* Sm-type Gd: r2SCAN volume per atom 34.3 A^3/atom; vs observed: Gd (P63/mmc): volume 33.10 Å³/atom (diffraction)
* ZnSnBiAs (Cc): r2SCAN+rVV10 volume per atom 29.1 A^3/atom
* Lu2Co2Al (Immm): r2SCAN volume per atom 17.5 A^3/atom
* Na3W2N5 (I4_1): r2SCAN volume per atom 15.7 A^3/atom
* Na2Sn2Se3 (I2_13): r2SCANh volume per atom 27.6 A^3/atom
* Ag3AsSe4 (Pmn2_1): r2SCAN+rVV10 volume per atom 24.6 A^3/atom
* LiCaGaF6 (P-31c): HSE06 volume per atom 12.3 A^3/atom
* Gd3Hg5 (Cmcm): r2SCAN volume per atom 25.1 A^3/atom
* AgCuIn2Se4 (I-4): r2SCAN+rVV10 volume per atom 25.8 A^3/atom
* Sc5Se5S2 (C2/m): r2SCAN+rVV10 volume per atom 21.1 A^3/atom
* ferroelectric orthorhombic ZrO2: HSEsol volume per atom 11.1 A^3/atom; vs observed: volume 11.28 Å³/atom (diffraction)
* Y2AuTe (Cmcm): r2SCAN volume per atom 26.8 A^3/atom
* Ho2C2Se (C2/c): r2SCAN volume per atom 17.8 A^3/atom
* Ga3Ti9N6H (P-31m), without spin polarization: r2SCAN volume per atom 11.2 A^3/atom
* Pb3TeO6 (C2/c): r2SCAN+rVV10 volume per atom 15.2 A^3/atom
* BeZnGe2As4 (I-42m): r2SCAN+rVV10 volume per atom 20.8 A^3/atom
* MnAlSiO5 (Pnnm): r2SCAN+U volume per atom 11.5 A^3/atom
* Cd7PbSi8As4P12 (P1): r2SCANh volume per atom 22.1 A^3/atom
* YSn3 (Cmcm): r2SCAN volume per atom 26.8 A^3/atom
* Ba2Co(PO4)2 (P2_1/c): r2SCAN+U volume per atom 14.7 A^3/atom; vs observed: volume 14.55 Å³/atom (diffraction)
* ZnMnTeO6 (P-31c): r2SCAN+U volume per atom 10.7 A^3/atom
* Zn2V4O9 (P1): r2SCAN+U+rVV10 volume per atom 10.0 A^3/atom
* Ba8CoNb6O24 (P-3m1): r2SCAN volume per atom 14.1 A^3/atom
* CuGe7As8Te20 (P1): r2SCAN+rVV10 volume per atom 27.1 A^3/atom
* K2ZnSnTe4 (I-42m): r2SCAN volume per atom 33.7 A^3/atom
* CuPt-ordered Ga2AsP (R3m): HSE06 volume per atom 21.6 A^3/atom
* HgCdTe2 (C2/m): r2SCAN volume per atom 31.7 A^3/atom
* Sc2Ge (Pnma): r2SCAN volume per atom 20.2 A^3/atom
* CsAgHfSe3 (P2_1/m): r2SCAN+rVV10 volume per atom 28.0 A^3/atom
* C49-TiSi2: LDA volume per atom 13.6 A^3/atom; vs observed: TiSi2 (Fddd): volume 14.14 Å³/atom (diffraction)
* Sc3AsSe2 (Immm): r2SCAN+rVV10 volume per atom 20.2 A^3/atom
* Cu15Au4Ge (P4/mmm): r2SCAN volume per atom 12.9 A^3/atom